Formula; Symmetry; System; Method; Atomic volume [Å³/atom]; experiment
titanium(IV) oxide; #154; (0001) biaxial strain, ε = -0.8%; Buckingham (force field); 21.3; unstrained TiO2 (P42/mnm): volume = 10.39 Å³/atom (diffraction)
LiCuTa2O6; #155; -; PBE; 11.1; -
Ge2Si3; R-3m; -; GFN1-xTB (tight binding); 22.9; -
Ga4Al4As7Sb; #6; uniaxial strain ε = -3% along [001]; PBEsol; 23.1; -
CdZn4S5; R3m; +1.2% biaxial strain in the (0001) plane; PBEsol; 20.6; -
AlB3N4; #187; at a pressure of 4 GPa; rev-vdW-DF2; 8.9; -
RuCoIr2Si8; #10; -; PET-OMat-S (machine-learned potential); 14.9; -
Co2RhNiP2; #189; -; SevenNet-l3i5 (machine-learned potential); 11.6; -
Pb2ZrSnO6; #123; -; PBEsol; 13.9; -
β-carborundum; -; -; PBEsol; 10.3; volume = 10.35 Å³/atom (diffraction)
Ga3AlP2As2; Pmm2; -; PET-OMat-S (machine-learned potential); 22.2; -
ordered Cu2Sb0.5As0.5; #99; uniaxial strain ε = -2% along [100]; PBEsol; 14.7; -
SnGeTe2; Pm; -; PBE; 31.2; -
Mg4ZrTiO8; #12; -; SevenNet-l3i5 (machine-learned potential); 11.6; -
In4BAs2Sb3; #160; -; PBEsol; 28.6; -
TiMo3N4; #10; -; PBEsol; 9.7; -
CrNiAs; #189; -; MACE-MPA-0 (machine-learned potential); 13.5; volume = 13.09 Å³/atom (diffraction)
NaLaSi4; #47; -; PBEsol; 20.8; -
iodine(V) oxide; #14; (010) biaxial strain, ε = +1.5%; MACE-MPA-0 (machine-learned potential); 17.2; -
ordered Zr0.25Ti0.75O2; #12; (001) biaxial strain, ε = -2%; GFN1-xTB (tight binding); 9.6; -
Ga3As2Sb; #156; -; r2SCAN; 24.8; -
iridium; -; at a pressure of 12 GPa; GFN1-xTB (tight binding); 14.5; Ir (Fm-3m) at ambient pressure: volume = 14.15 Å³/atom (diffraction)
KNiP3O9; #146; -; CHGNet 0.3.0 (machine-learned potential); 15.2; volume = 14.58 Å³/atom (diffraction)
A15 V3Au; #223; -; PBEsol; 14.0; V3Au (Pm-3m): volume = 15.57 Å³/atom (diffraction)
ScGaO3; R3c; -; LDA; 10.4; -
ordered Sn0.25Si0.25Ge0.5; #122; (001) biaxial strain, ε = +3%; GFN1-xTB (tight binding); 25.8; -
Eu3Ir4In4; #217; -; PBE+U; 25.0; -
VWO4; #119; -; MS2; 10.3; -
Rb2Se3; Cmc21; -0.75% uniaxial strain along [010]; PET-OMat-S (machine-learned potential); 35.8; unstrained Rb2Se3 (Cmc21): volume = 34.02 Å³/atom (diffraction)
Hf2Ru2AsP; #174; -; PBEsol; 15.2; -
FeB2; Pnma; -; PET-OMat-S+D3(BJ) (machine-learned potential); 7.0; FeB2 (P6/mmm): volume = 8.12 Å³/atom (diffraction)
Ni9GaAl2; #123; uniaxial strain ε = +2% along [100]; SevenNet-l3i5 (machine-learned potential); 11.4; -